Simulation summary

In experiments on AgCd2GaS4 (Pmn21), the band gap is 2.28 eV (single crystal, 297 K, optical absorption edge). AgCd2GaS4 in Pmn21 was studied in G0W0 with spin-orbit coupling, where its theoretical VBM–CBM gap equals 2.40 eV.
Within HSE06, La(HCO2)3 in No. 160 is found to have a theoretical VBM–CBM gap of 6.12 eV.
Within HSE06, BeHg3Te4 in No. 121 is found to have a theoretical VBM–CBM gap of 0.79 eV.
KCs2Sb2Cl9 in No. 164 was studied in HSE06, where its theoretical VBM–CBM gap equals 2.91 eV.